DFT results

| crystal | space group | case | theory | remark | result | measured |
|---|---|---|---|---|---|---|
| HfSSe | Cm | - | PET-OMat-S+D3(BJ) (machine-learned potential) | - | V/N 23.0 Å^3/atom | - |
| cubic niobium(IV) carbide | - | neutral C monovacancy (V_{C}), 32-atom cell, Nb-rich growth conditions | rev-vdW-DF2 | doubtful: it includes the strain energy of another functional's geometry | formation energy -0.93 eV | - |
| ordered AlP0.25As0.5Sb0.25 | P3m1 | - | PBE0@PBE | - | calculated lowest direct bandgap 1.862 eV | - |
| sinoite (disilicon dinitride oxide) | - | (110) facet, 14.1 Å thick layer | DFT-PBE | - | E_vac − E_VBM 6.94 eV | - |
| (110)-oriented NiFe2 surface | I4/mmm | 8.8 Å thick layer | DFT-PBE | - | density of states N(E) averaged over approximately EF ± 0.2 eV 1.019 states/eV per atom; degree of spin polarisation around EF -58.39 %; largest single-site spin moment (m_max) 2.880 μ_B | - |
| (0001)-oriented α-gallia surface | - | 9.1 Å thick layer | PBE+D3(BJ) | doubtful: it includes the strain energy of another functional's geometry | γ_surf 1.51 J/m2 | - |
| ordered BiSbSe0.5Te2.5 | P1 | neutral Bi-on-Sb antisite defect (Bi_{Sb}) (next to 1 Se and 5 Te), 30 atoms per supercell, pure elements as reference | rev-vdW-DF2 | - | formation energy -0.24 eV | - |
| AlGaInSb3 | Imm2 | - | PET-OMat-S+D3(BJ) (machine-learned potential) | - | E_f -0.05 eV atom⁻¹ | - |
| CsCl-type RuSc | - | - | DFT (r2SCAN) | - | V/N 16.3 Å^3/atom | volume = 16.43 Å³/atom (diffraction) |
| WGe2 | I4/mmm | Bi substituting for Ge, 1 in 18 | optB86b-vdW | doubtful: it includes the strain energy of another functional's geometry | ΔE_sub 2.39 eV | - |
| Cd2AsBr | P3m1 | neutral As-on-Cd antisite defect (As_{Cd}) (4-fold site), 36 atoms per supercell, pure elements as reference | DFT-PBEsol | - | formation energy 0.74 eV | - |
| 1T-HfS2 | P-3m1 | sheet, 1 layer | LAK | - | calculated lowest direct bandgap 2.679 eV | - |